Task: estimate the PET-OMAD-S (machine-learned potential) result for alpha-cristobalite SiO2 in P41212.
Answer: cell volume per atom 14.9 A^3/atom
As measured, SiO2 (P41212) has a volume of 14.11 Å³/atom (10 K, diffraction).

Q: What does DFT-PBEsol give for A15 SnTa3 (pressure: 8 GPa)?
A: The cell volume per atom is 17.5 A^3/atom.
Experimentally, SnTa3 (Pm-3n) at ambient pressure has a volume of 18.36 Å³/atom (diffraction).

Q: What does DFT-r2SCAN give for Ni2PdRuB2 in Fmm2, no. 42?
A: The cell volume per atom is 10.1 A^3/atom.

Task: estimate the rev-vdW-DF2 result for ordered Hf0.75Zr0.25S2 in R-3m, no. 166.
Answer: cell volume per atom 22.7 A^3/atom

Q: What does DFT-PBEsol give for Pt3Co3ReMn2V3 in P-1, no. 2 (biaxial ε∥ = +0.75%, (100) plane) (remark: doubtful)?
A: The cell volume per atom is 12.6 A^3/atom.

Task: estimate the DFT-PBEsol result for Cd4Sb2Te in I4/mmm, no. 139.
Answer: cell volume per atom 31.3 A^3/atom

Q: What does PET-OMat-S (machine-learned potential) give for InNi4U in F-43m, no. 216?
A: The cell volume per atom is 14.4 A^3/atom.

Q: What does PBEsol+D3 give for α-cesium lead iodide in Pm-3m, no. 221?
A: The cell volume per atom is 47.6 A^3/atom.
Experimentally, CsPbI3 (Pnma) has a volume of 47.46 Å³/atom (295 K, diffraction).